| Crystal | Space group | Case | Theory | Remark | Result | observed |
|---|---|---|---|---|---|---|
| AlIn3AsSb3 | Pm, #6 | - | MACE-MPA-0 (machine-learned potential) | - | lowest optical-branch frequency at the BZ center (negative for an imaginary mode) 34.77 1/cm | - |
| W5Ti2 | R-3m, #166 | - | PET-OMAD-S (machine-learned potential) | without LO-TO splitting | ω_max(Γ) 271 1/cm | - |
| antiperovskite InSc3N | - | -3.6% [110] uniaxial strain, lateral dimensions fixed | optB88-vdW | without LO-TO splitting | ω_max(Γ) 523 1/cm | - |
| ZnBaO2 | Cmcm, #63 | ε_biax = -1% in the (001) plane | rigid-ion Morse (force field) | - | E_strained − E_unstrained 2.016 meV/atom; average in-plane stress (tensile positive) -2.133 GPa | - |
| Ga2B2N3Sb | R3m | - | HSE06 | - | heat of formation 0.02 eV per atom | - |
| PbPd7 | I4/mmm, #139 | - | PBEsol | - | lowest optical-branch frequency at the BZ center (negative for an imaginary mode) 84.00 1/cm | - |
| ZrMg2SO3 | Cm, #8 | - | optPBE-vdW | doubtful | directional harmonic mean hole mass ⟨1/mh*⟩⁻¹ 0.795 m0 | - |
| SnCa3F2 | Cmcm, #63 | ε_biax = +1.6% in the (001) plane | PBEsol | - | lowest optical-branch frequency at the BZ center (negative for an imaginary mode) 52.97 1/cm | - |
| Al3RuFe2 | P4/mmm, #123 | - | AM05 | - | net spin moment 0.27 μ_B/atom | - |
| Cu3RbS2 | C2/m, #12 | - | r²SCAN0 | - | V/N 18.9 Å³ per atom | - |
| ZnCuSr2 | R3m, #160 | - | rVV10 | - | V/N 32.5 Å³ per atom | - |
| Cu2MgGeO4 | I-4, #82 | - | r²SCAN | - | heat of formation -1.48 eV per atom | - |
| LaYSc2Ge2O10 | C2 | - | WC | - | directional harmonic mean hole mass ⟨1/mh*⟩⁻¹ 1.110 m0 | - |
| Ga3Cs3Sb2AsH3 | R3, #146 | - | PBE0-1/3 | - | polycrystalline shear modulus in the Voigt-Reuss-Hill approximation 19.35 GPa; isotropic Young's modulus in the Voigt–Reuss–Hill (VRH) scheme 47.78 GPa; highest phonon frequency at q = 0 for the cell used in the calculation 1660 1/cm; excess enthalpy over a mechanical mixture of P3m1 CsGaSbH and P3m1 CsGaAsH 0.674 meV/atom; Poisson's ratio νH in the Hill approximation 0.234; polycrystalline longitudinal sound velocity 3.418 km/s | - |
| Bi2Sn2Te5 | Cm, #8 | - | LDA | - | V/N 33.1 Å³ per atom | - |
| RuLaBa2O6 | R-3, #148 | - | SevenNet-0 (machine-learned potential) | not the ground state; without LO-TO splitting | ω_max(Γ) 698 1/cm | - |
| NbS2Cl2 | C2/m, #12 | same cell size and shape as NbSe2Cl2 | HSE06+D3(BJ) | - | calculated Eg (direct) 2.411 eV | - |
| RhNaSe2 | R-3m, #166 | - | HSE06 | - | me* 0.29 m0 | - |
| Na3TeF | Pm-3m, #221 | +1.2% strain applied along the [111] axis | SCAN0 | - | calculated Eg (direct) 4.528 eV | - |
| In4PBi3 | P-43m, #215 | - | r²SCAN+D3(BJ)+SOC | - | calculated E_gap 0.00 eV | - |
| Al2La6O | Fm-3m, #225 | - | HSE03 | - | calculated E_gap 0.00 eV | - |
| VTa2 | I4/mmm | - | PET-OMat-S (machine-learned potential) | - | heat of formation 0.03 eV per atom | - |
| Sc4InAl2N7 | R3m | - | PBEsol | - | heat of formation -1.46 eV per atom | - |
| Hg6BeSe5Te2 | R3m, #160 | - | HSE06 | - | calculated E_gap 0.00 eV | - |
| SnGe2Si5 | Pmm2 | -3.6% biaxial strain in the (100) plane, other dimensions held | GFN1-xTB (tight binding) | without LO-TO splitting | ω_max(Γ) 536 1/cm | - |
| CdCaSrS3 | C2/c, #15 | - | PBEsol | - | directional harmonic mean hole mass ⟨1/mh*⟩⁻¹ 0.733 m0; polycrystalline shear modulus in the Voigt-Reuss-Hill approximation 31.12 GPa; isotropic Young's modulus in the Voigt–Reuss–Hill (VRH) scheme 80.07 GPa; Poisson's ratio νH in the Hill approximation 0.286; polycrystalline longitudinal sound velocity 5.054 km/s | - |
| RuNbTa2 | P4/mmm, #123 | ε_biax = -0.75% in the (100) plane | HSE06 | - | density of states within about 0.2 eV of the Fermi energy 0.380 states/eV per atom; average electron speed at the Fermi level 6.875 10⁵ m/s; E_strained − E_unstrained 2.276 meV/atom; average in-plane stress (tensile positive) -2.965 GPa | - |
| Sn2ZnY | P4/nmm, #129 | - | HSE06 | without LO-TO splitting | ω_max(Γ) 182 1/cm | - |
| AuNCO | Cmcm | - | r²SCAN+D3(BJ) | - | me* 0.79 m0 | - |
| Pt4SSe7 | P3m1, #156 | - | r²SCAN+D3(BJ) | without LO-TO splitting | ω_max(Γ) 316 1/cm | - |
| TlCs4F5 | I4, #79 | - | HSE06 | doubtful: it includes the strain energy of another functional's geometry | heat of formation -2.50 eV per atom | - |
| Ga5P3As2 | Cm, #8 | at a pressure of 1 GPa | AK13 | - | calculated E_gap 2.18 eV | GaAs0.4P0.6 (alloy, F-43m) at ambient pressure: band gap 2.1 eV (300 K) |